Calculated properties

When plutonium(III) phosphate (P21/c, no. 14) is calculated with r2SCAN+U, the heat of formation is -3.21 eV atom⁻¹.

We ran r²SCAN on Fe6Ge2B (P-62m, no. 189) and found that its heat of formation is -0.10 eV atom⁻¹.

When TiMn4Co10Ga5 (R-3m, no. 166) is calculated with r²SCAN, the heat of formation is -0.28 eV atom⁻¹.

We ran r2SCAN+rVV10 on Sr2IrP (P21/m, no. 11) and found that its heat of formation is -0.80 eV atom⁻¹.

We ran r²SCAN on RbSrZnF6 (Imma, no. 74) and found that its heat of formation is -2.96 eV atom⁻¹.

When Zr3CoGa (C2/m, no. 12) is calculated with r²SCAN, the heat of formation is -0.30 eV atom⁻¹.

When Rb2Th(AsO4)2 (P21/c, no. 14) is calculated with r²SCAN, the heat of formation is -2.31 eV atom⁻¹.

When LiCa2CeTe4 (P2/m, no. 10) is calculated with r2SCAN+rVV10, the heat of formation is -1.70 eV atom⁻¹.

When LaNi3Cu (Imma, no. 74) is calculated with r²SCAN, the heat of formation is -0.17 eV atom⁻¹.

We ran r2SCAN+rVV10 on BaCaNi2Si2 (P4mm, no. 99) and found that its heat of formation is -0.52 eV atom⁻¹.

We ran r²SCAN on HfZrSnC (P-3m1, no. 164) and found that its heat of formation is -0.86 eV atom⁻¹.

When Ca3Rh4Ga4 (I-43m) is calculated with r²SCAN, the heat of formation is -0.74 eV atom⁻¹.

When BaPd6In12 (R-3m, no. 166) is calculated with r²SCAN, the heat of formation is -0.49 eV atom⁻¹.

We ran r²SCAN on Cu2MgS2 (P-3m1) and found that its heat of formation is -0.74 eV atom⁻¹.

When Co2TiGa (P4/mmm, no. 123) is calculated with r²SCAN, the heat of formation is -0.38 eV atom⁻¹. When Co2TiGa (Fm-3m) is measured, the formation enthalpy is -217 kJ/mol (give or take 0.027, at 298 K, by direct synthesis calorimetry).

We ran r²SCAN on Ca3C3Br2 (Cmcm) and found that its heat of formation is -1.06 eV atom⁻¹.